* titanium trisulfide (TiS₃) (P2₁/m), Co on the Ti site (CoTi), 1 of 8 replaced: DD-RSH-CAM (remark: doubtful: a hybrid seldom loses a moment, so this one has probably kept a false state from its start) calculated widest band gap in the vicinity of the Fermi level 1.261 eV, calculated HOMO-LUMO energy gap ΔEHL 0.000 eV, total magnetic moment per cell 0.000 μB, maximum site-projected spin moment 0.553 μB [measured: undoped TiS3 (P21/m): band gap = 1.07 eV (optical absorption)]
* InGa₇P₇As (Cm), neutral As on the P site (AsP) (site 3 of 4), supercell of 32 atoms: HSE06 calculated widest band gap in the vicinity of the Fermi level 2.048 eV, calculated HOMO-LUMO energy gap ΔEHL 2.048 eV
* Cd₄MnS₄Se (I4̄), P on the S site (PS), doped with 25% phosphorus: HSE06 calculated widest band gap in the vicinity of the Fermi level 0.658 eV, calculated HOMO-LUMO energy gap ΔEHL 0.363 eV, total magnetic moment per cell 4 μB, maximum site-projected spin moment 4.162 μB
* CuHgSeBr (Pmma), In substituting for Hg (site 2 of 2), 1 in 8: HSE06 calculated widest band gap in the vicinity of the Fermi level 1.137 eV, calculated HOMO-LUMO energy gap ΔEHL 0.000 eV
* TlGe3SbTe5 (Cm), Se substituting for Te (site 3 of 5), 1 in 15: LDA calculated widest band gap in the vicinity of the Fermi level 0.339 eV, calculated HOMO-LUMO energy gap ΔEHL 0.339 eV
* La3Mn2Sb3O14 (R-3m), Ge substituting for Sb, 1 in 6: r2SCAN calculated widest band gap in the vicinity of the Fermi level 0.771 eV, calculated HOMO-LUMO energy gap ΔEHL 0.000 eV
* ScAgPtO4 (Imma), neutral O vacancy (next to 1 Ag, 2 Pt and 1 Sc), 28-atom cell: HSE06 calculated widest band gap in the vicinity of the Fermi level 1.522 eV, calculated HOMO-LUMO energy gap ΔEHL 1.522 eV
* GaS2 (P-1), Al substituting for Ga, 1 in 12: rVV10 calculated widest band gap in the vicinity of the Fermi level 0.920 eV, calculated HOMO-LUMO energy gap ΔEHL 0.920 eV